Calculated properties

formula, symmetry, system, expt., functional, remark, result
Ge3Si3N8, Pm, -, -, DFT (r2SCAN), -, shortest Si nearest-neighbour distance 1.730 angstrom; maximum first-shell Si–neighbour separation r_max 1.779 angstrom
VFeGe, P-62m, -, -, DFT (PBEsol), -, volume 12.6 Å³/atom
FeCoPtNi, Pmmm, +2% biaxial strain in the (001) plane, "unstrained Fe0.25Co0.25Ni0.25Pt0.25 (alloy, Fm-3m): saturation moment per atom 1.456 μB (50 K, isothermal magnetization curve)", DFT (r2SCAN), -, magnetization M 1.51 μB per atom
Sr2HfTiO6, Amm2, -, -, DFT (PBEsol), -, formation energy -3.37 eV atom⁻¹
RbOs2S6, Fd-3m, -, -, DFT (r2SCAN), doubtful: it includes the strain energy of another functional's geometry, formation energy -0.15 eV atom⁻¹
Mg2PtPd, Fm-3m, -, -, DFT (PBEsol), -, average DOS within approximately ±0.2 eV of the Fermi level 0.369 states/eV per atom; average Fermi velocity 7.721 10⁵ m/s
La3TiAl2O9, P4/mmm, "+2% strain along the [110] axis, no transverse cell relaxation", -, DFT (PBE), -, magnetization M 0.05 μB per atom
Hf3Zr2N5, R-3m, biaxially strained by +1% in the (0001) plane, -, DFT (PBE), -, lattice strain Δd/d_0 of the (0001) planes -0.875 %
TaReMo2P4, Pmm2, biaxially strained by -1% in the (001) plane, -, DFT (PBE), -, average DOS within approximately ±0.2 eV of the Fermi level 0.355 states/eV per atom; E_strain 3.928 meV atom⁻¹; mean in-plane normal stress in the tension-positive convention -4.355 GPa
Hf3NbN4, R-3m, "under biaxial strain of -3% in the (0001) plane, other dimensions fixed", -, RPBE, doubtful, average DOS within approximately ±0.2 eV of the Fermi level 0.341 states/eV per atom
monoclinic CoGe, C2/m, -1.2% biaxial strain in the (001) plane, -, PET-OMAD-S (machine-learned potential), -, E_strain 3.535 meV atom⁻¹; mean in-plane normal stress in the tension-positive convention -3.721 GPa
HfSn2S6, C2/m, at 3 GPa, -, PBE+D3(BJ), -, volume 20.8 Å³/atom
Sc3AlN4, P4/mmm, +2.4% strain applied along the [110] axis, -, DFT (PBE), -, softest optical mode frequency at q = 0 (negative if unstable) -152.5 cm-1
vacancy-ordered double perovskite Cs2SnCl6, -, -, -, DFT (LDA), -, bulk elastic modulus 21 GPa
GaSc3N4, P-43m, -, -, hybrid DFT (HSE06), -, calculated minimum direct energy gap 3.228 eV
PbSn4Se5, I4/mmm, -, -, vdW-DF, -, formation energy -0.54 eV atom⁻¹
RhCo3, P2_1/m, biaxially strained by -3% in the (100) plane, -, DFT (LDA), -, magnetization M 1.09 μB per atom
Sr2TiSnO6, Fm-3m, "under biaxial strain of +1% in the (110) plane, other dimensions fixed", -, PET-MAD-S 1.6+D3(BJ) (machine-learned potential), -, E_strain 3.197 meV atom⁻¹; mean in-plane normal stress in the tension-positive convention 3.977 GPa
Al2SeS, -, "sheet, +3% biaxial strain in its plane", -, DFT (r2SCAN), -, EA 3.87 eV
SnSeTe, P3m1, at the lattice parameters of ZrSeTe, -, rVV10, -, average DOS within approximately ±0.2 eV of the Fermi level 0.445 states/eV per atom; average Fermi velocity 6.213 10⁵ m/s
GaBN2, P3m1, -, -, PET-OMAD-S (machine-learned potential), -, formation energy -0.58 eV atom⁻¹
SiGa, P6_3mc, at a pressure of 2 GPa, -, DFT (PBEsol), -, calculated band gap 0.00 eV
IrSi, F-43m, at a pressure of 12 GPa, -, DFT (PBEsol), -, average DOS within approximately ±0.2 eV of the Fermi level 0.341 states/eV per atom; average Fermi velocity 8.955 10⁵ m/s
Na2TiWO6, P4/mmm, -, -, DFT (r2SCAN), -, formation energy -2.59 eV atom⁻¹
brookite TiO2, Pbca, -3% uniaxial strain along [010], "unstrained TiO2 (anatase, I41/amd): electron mass 1 m_e (approximate)", DFT (PBE), -, electron band mass 1.31 m_0
Ca2AsH, P4/mmm, -, -, PET-OMAD-S (machine-learned potential), -, bulk elastic modulus 47 GPa
YPtSn, F-43m, -, -, DFT (PBEsol), -, average DOS within approximately ±0.2 eV of the Fermi level 1.077 states/eV per atom; average Fermi velocity 2.910 10⁵ m/s; Hill shear modulus 35.22 GPa; VRH Young's modulus 94.97 GPa; second-order elastic constant C11 166.4 GPa; second-order elastic constant C12 73.10 GPa
PdNiSi2, Pmn21, -2% biaxial strain in the (100) plane, -, DFT (PBE), -, a 3.501 angstrom; b-axis length 5.326 angstrom; length of lattice vector c 5.802 angstrom; crystal density 6.794 g/cm3; avg. NN distance r_NN 2.349 angstrom; shortest Ni nearest-neighbour distance 2.354 angstrom
KCaZrTaO6, F-43m, -, -, WC, doubtful, hole conductivity effective mass (directional harmonic mean) 1.396 m_0
CoAl2O4, Fd-3m, -, -, PET-OMat-S (machine-learned potential), -, volume 9.8 Å³/atom
HfZrO4, Pban, biaxially strained by +2% in the (100) plane, -, DFT (PBE), -, a 5.067 angstrom; b-axis length 5.366 angstrom; length of lattice vector c 5.210 angstrom; crystal density 7.823 g/cm3; avg. NN distance r_NN 2.072 angstrom; shortest Zr nearest-neighbour distance 2.077 angstrom
akimotoite (MgSiO3), R-3, biaxially strained by +3% in the (0001) plane, -, DFT (r2SCAN), -, softest optical mode frequency at q = 0 (negative if unstable) 273.5 cm-1